Simulation summary

Mn2SiO4 (space group I-42d) by r2SCAN => average volume per atom 12 A^3/atom; vs lab value: Mn2SiO4 (Pnma): volume = 11.61 Å³/atom (diffraction)
GeSbSm (space group Cmcm) by r2SCAN => average volume per atom 25 A^3/atom
K$_{2}$O$_{11}$P$_{4}$ (space group C2) by r2SCAN => average volume per atom 17 A^3/atom
Ca$_{5}$NiSr$_{3}$ (space group P3m1) by r2SCAN => average volume per atom 43 A^3/atom
Rb3NbSe4 (space group I-43m) by PBE => average volume per atom 38 A^3/atom
Cl$_{4}$N$_{2}$O$_{3}$S$_{6}$ (space group P1) by r²SCAN+D3 => average volume per atom 21 A^3/atom
CaNi2SiP2 (space group I4/mmm) by r2SCAN => average volume per atom 17 A^3/atom
NaSr2Zn2N3 (space group I4/mmm) by r2SCAN => average volume per atom 16 A^3/atom
CuFe3O6 (space group R3) by r2SCAN => average volume per atom 10 A^3/atom
NbCoZnAl4 (space group P4/mmm), no spin by r2SCAN => average volume per atom 15 A^3/atom
B$_{6}$Os$_{2}$ThU (space group P-6m2) by PBE => average volume per atom 12 A^3/atom
AgF$_{4}$Na (space group C2/m) by r2SCAN => average volume per atom 15 A^3/atom; vs lab value: AgF4Na (I4/mcm): volume = 13.50 Å³/atom (diffraction)
Fe5Sc3O12 (space group Ia-3d) by r²SCAN+U => average volume per atom 11 A^3/atom
Co$_{4}$Fe$_{5}$Ge$_{3}$O$_{16}$ (space group Pm) by r²SCAN+U => average volume per atom 11 A^3/atom
H$_{6}$Na$_{2}$Pd (space group Fm-3m) by r2SCAN => average volume per atom 11 A^3/atom
Br$_{2}$Cl$_{2}$Fr$_{2}$Pd (space group Cmce) by r²SCAN+rVV10 => average volume per atom 35 A^3/atom
CsCuZn2Se3 (space group Ama2) by PBEsol => average volume per atom 24 A^3/atom
Br$_{3}$CsNb (space group P6$_{3}$/mmc) by HSE06 => average volume per atom 33 A^3/atom
Cu3Au-type InSc$_{3}$ by PBE => average volume per atom 23 A^3/atom; vs lab value: InSc3 (P63/mmc): volume = 23.13 Å³/atom (diffraction)
H$_{2}$O$_{3}$Se (space group P-1) by r²SCAN+D4 => average volume per atom 12 A^3/atom
BaLaMgO$_{6}$Ta (space group I-4) by HSE06 => average volume per atom 13 A^3/atom
GaO$_{4}$P (space group I4$_{1}$/amd) by PBE => average volume per atom 10 A^3/atom; vs lab value: GaO4P (P3121): volume = 12.60 Å³/atom (173 K, diffraction)
AlSe (space group R3m) by r²SCAN+rVV10 => average volume per atom 25 A^3/atom
TbOs2SiB (space group I4mm) by PBE => average volume per atom 15 A^3/atom